DFT results

- MgSc2ZrO (space group P4/mmm): mBEEF volume 18.0 Å³ per atom
- hexagonal RbCdP (space group P6_3/mmc): vdW-DF3-opt1 volume 29.2 Å³ per atom
- trigonal Hg3Zn3Se5Te (space group P3m1): PET-OMAD-S (machine-learned potential) volume 26.4 Å³ per atom
- tetragonal Ru4NiAl5 (space group P4/mmm): r²SCAN+rVV10 volume 12.9 Å³ per atom
- tetragonal PbSn4SeTe4 (space group I4mm), biaxial ε_∥ = +3%, (100) plane: MACE-MPA-0 (machine-learned potential) volume 33.6 Å³ per atom
- AlB4N5 (space group I-4m2), at 10 GPa: TM volume 6.5 Å³ per atom
- Hf4RhZn (space group P4/mmm): TPSS volume 18.9 Å³ per atom
- rhombohedral Li4CdN2 (space group R-3m): r2SCAN volume 10.9 Å³ per atom
- LiNbO3-type zinc tin trioxide: r2SCAN volume 11.2 Å³ per atom
- orthorhombic CsRb2NaF4 (space group Imm2): r2SCAN volume 21.6 Å³ per atom
- Heusler NbRu2Al: r2SCAN volume 14.6 Å³ per atom [expt.: volume 14.43 Å³/atom (diffraction)]
- monoclinic ScSbSe3 (space group P2_1/m), uniaxially strained by +2% along [100]: PET-OMAD-S+D3(BJ) (machine-learned potential) volume 24.2 Å³ per atom
- fcc Ir (space group Fm-3m): GFN1-xTB (tight binding) volume 15.3 Å³ per atom [expt.: volume 14.15 Å³/atom (diffraction)]
- orthorhombic CuAg2 (space group Fmmm): PBEsol (remark: doubtful: the cells may differ in a second way, such as a distortion that only some of them made, so their differences needn't come from the stated change) volume 14.9 Å³ per atom
- Sn4Si3Ge3 (space group Cm): SevenNet-0 (machine-learned potential) volume 27.2 Å³ per atom
- AlAsSiSe (space group P3m1), -1% uniaxial strain along [11-20]: r²SCAN+D3(BJ) volume 23.8 Å³ per atom
- cubic ZrFe4Au (space group F-43m), biaxial ε_∥ = -1%, (001) plane: r2SCAN volume 14.0 Å³ per atom
- tetragonal HfTiNbN3 (space group I4mm): MACE-MPA-0 (machine-learned potential) volume 10.9 Å³ per atom
- cubic TaW2Ru (space group F-43m): PET-OMAD-S (machine-learned potential) volume 15.6 Å³ per atom
- Y5N (space group C2/m): vdW-DF3-opt2 volume 25.8 Å³ per atom
- Cr2Mn3Al (space group P4/mmm), +3% biaxial strain in the (001) plane: PBEsol volume 11.5 Å³ per atom
- trigonal MgLaCuP2 (space group P3m1): OFR2 volume 20.1 Å³ per atom
- BaSi2 (space group P63mc): SOGGA volume 25.4 Å³ per atom [expt.: BaSi2 (P-3m1): volume 25.20 Å³/atom (diffraction)]
- orthorhombic tungstia (WO3) (space group Pbcm): r²SCAN+SOC volume 13.9 Å³ per atom [expt.: WO3 (P21/c): volume 13.24 Å³/atom (diffraction)]
- rhombohedral Pt2Co3 (space group R-3m): r2SCAN volume 12.9 Å³ per atom
- trigonal Ti2W3CN4 (space group P3m1): r²SCAN+rVV10 volume 10.0 Å³ per atom
- cubic titanium disulphide (space group Fd-3m): HSE06 volume 19.6 Å³ per atom [expt.: TiS2 (C2/m): volume 39.12 Å³/atom (diffraction)]
- monoclinic Ir2As2TeSe (space group P2_1): PET-OMat-S (machine-learned potential) volume 19.3 Å³ per atom
- KInMo2O8 (space group P-3m1): PBEsol volume 17.8 Å³ per atom [expt.: KInMo2O8 (Pnma): volume 15.81 Å³/atom (diffraction)]
- Pb4ZnS3Se2 (space group R3m): r2SCAN volume 26.0 Å³ per atom
- trigonal NaLi2YSb2 (space group P-3m1): vdW-DF-C09 volume 22.3 Å³ per atom
- Sr3CaO4 (space group Pm-3m): HSE06 volume 16.5 Å³ per atom